Benchmark for half-Heusler LiAlGe

### Lattice constant a
| source | value | notes |
|---|---|---|
| experiment | 5.978 Å | 293 K, diffraction |
| experiment | 5.977 Å | MgAgAs type |
| r2SCAN | 5.961 Å | calculated |
| PBEsol | 5.956 Å | calculated |

### Volume
| source | value | notes |
|---|---|---|
| experiment | 17.81 Å³/atom | 293 K, diffraction |
| MS2 | 17.78 Å³/atom | calculated |
| vdW-DF-cx | 18.27 Å³/atom | calculated |
| PBEsol | 17.61 Å³/atom | calculated |
| revTPSS | 17.76 Å³/atom | calculated |
| HSE12s | 17.76 Å³/atom | calculated |
| PET-MAD-S 1.6 (machine-learned potential) | 17.75 Å³/atom | calculated |
| PBE | 18.13 Å³/atom | calculated |
| HSE06 | 17.75 Å³/atom | calculated |
| LDA | 17.22 Å³/atom | calculated |
| r2SCAN | 17.72 Å³/atom | calculated |
| SCAN | 17.79 Å³/atom | calculated |
| AM05 | 17.89 Å³/atom | calculated |
| r²SCAN+D3(BJ) | 17.54 Å³/atom | calculated |
| SevenNet-0 (machine-learned potential) | 18.15 Å³/atom | calculated |